DFT results

Within r²SCAN, rhombohedral HfNb<sub>4</sub>SnC<sub>4</sub> (hafnium niobium tin carbide) (space group R-3m, rhombohedral) is found to have an E<sub>form</sub> of -0.70 eV atom⁻¹.
Within r²SCAN, tetragonal Mg-Pd-Pb compound Mg<sub>2</sub>Pd<sub>5</sub>Pb (space group P4/mmm, tetragonal) is found to have a V/N of 16.4 Å3/atom.
Within r²SCAN, of the electrons alone, tetragonal lithium aluminum disulfide (space group I-42d, tetragonal) is found to have a n of 2.000 and a birefringence Δn of 0.032.
Within r²SCAN+rVV10, tetragonal NaTlAl<sub>2</sub>Se<sub>4</sub> (sodium thallium aluminum selenide) (space group I422, tetragonal) is found to have a ρ of 5.08 g/cm^3, a formation energy with respect to competing phases of 13 meV atom⁻¹ and a cohesive energy of 3.75 eV atom⁻¹.
cubic potassium hexahydridosilicate (space group Fm-3m, cubic) was studied in r²SCAN, where its V/N equals 13.0 Å3/atom.
Within HSE06, on the structure from r²SCAN, monoclinic lead(II) selenite (space group P2<sub>1</sub>/m, monoclinic) is found to have an electronic contribution to the relative permittivity at the HSE06 level of 4.12.
CaAs2O6 (space group P-31m) was studied in r²SCAN with independent particles and G0W0's gap, where its ion-clamped dielectric constant within the independent-particle approximation (IPA) equals 3.12, its Abbe number (ν<sub>d</sub>) equals 70.6, its polarization anisotropy of the absorption onset equals 0.02 eV and its α at λ = 230 nm equals 0.00 per μm.
Within r²SCAN+rVV10, PtGeSe (space group Pca21) is found to have a ρ of 10.45 g/cm^3, a formation energy with respect to competing phases of -201 meV atom⁻¹ and a cohesive energy of 4.92 eV atom⁻¹. Measurements on it find a density of 10.52 g/cm³ (orthorhombic, X-ray density).
cubic Zr-Sn compound Zr<sub>3</sub>Sn (space group Pm-3m, cubic) was studied in phonons alone in r²SCAN, at 300 K, where its electron mean free path at 300 K equals 2.6 nm.
scheelite-type silver(I) perrhenate was studied in r²SCAN, where its electronic part of the relative permittivity (ε<sub>el</sub>) equals 4.28, its lowest optic-mode frequency ω<sub>opt</sub>,min equals 65 1/cm, its maximum phonon frequency ω<sub>max</sub> at Γ (with NAC) equals 958 1/cm and its width of the negative-permittivity region between 770 and 1250 cm⁻¹ equals 51 1/cm.
monoclinic sodium yttrium diphosphate (space group P2<sub>1</sub>, monoclinic) was studied in r²SCAN, where its ρ equals 2.95 g/cm^3, its formation energy with respect to competing phases equals 24 meV atom⁻¹ and its cohesive energy equals 5.77 eV atom⁻¹.
Within r²SCAN, monoclinic Au<sub>2</sub>ScInS<sub>4</sub> (gold scandium indium sulfide) (space group P2/m, monoclinic) (metal: Al) is found to have a reduction potential vs. Al of 0.91 V and a specific capacity for the first step of reduction by aluminum of 47 mAh/g.
Within r²SCAN, for the best-conducting or the mean polarisation, orthorhombic barium monogermanide (space group Cmcm, orthorhombic) is found to have a lowest plasmon energy ħω_p (highest-conductivity or averaged polarization) of 9.36 eV.
Within HSE06+D3, monoclinic HgHCO<sub>2</sub> (space group C2/m, monoclinic) is found to have a net magnetization of 0.00 μ_B/atom.
Within a learned potential, at 300 K with vibrations, on a structure that the potential relaxed and DFT didn't, NiAs-type vanadium monophosphide (space group P6<sub>3</sub>/mmc, hexagonal) is found to have a MLIP atomic volume at 300 K with phonon contributions of 13.40 Å3/atom. In the lab, it shows a volume of 13.62 Å³/atom (diffraction).
Within r²SCANh, hexagonal Ba<sub>2</sub>SrBiP (barium strontium bismuth phosphide) (space group P-6m2, hexagonal) is found to have a calculated minimum direct band gap of 1.34 eV and a ρ of 5.04 g/cm^3.
Within r²SCAN, cubic Th-Pt-Be compound ThPtBe (space group P2<sub>1</sub>3, cubic) is found to have a calculated band-gap energy of 0.00 eV.
Within r²SCAN+rVV10, AcTcN3 (space group Pm-3m) is found to have a V/N of 12.6 Å3/atom.
Within r²SCAN, monoclinic Rb<sub>2</sub>TlLu<sub>3</sub>O<sub>6</sub> (rubidium thallium lutetium oxide) (space group C2/m, monoclinic) is found to have a V/N of 16.2 Å3/atom.
Within r²SCAN, orthorhombic LiN (lithium nitride) (space group Immm, orthorhombic) is found to have a V/N of 8.9 Å3/atom.
LiScMgSb2 (space group P3m1) was studied in r²SCAN, where its total (electronic + ionic) dielectric constant equals 25.1.
tetragonal Ta<sub>4</sub>AlP (tantalum aluminum phosphide) (space group P4/mcc, tetragonal) was studied in r²SCAN, where its E<sub>form</sub> equals -0.49 eV atom⁻¹.
orthorhombic zinc hydroxide fluoride (space group Pmn2<sub>1</sub>, orthorhombic) was studied in r²SCAN, where its E<sub>form</sub> equals -1.81 eV atom⁻¹.
LiCoSi4 (space group I4/mcm) was studied in r²SCAN, where its V/N equals 12.6 Å3/atom.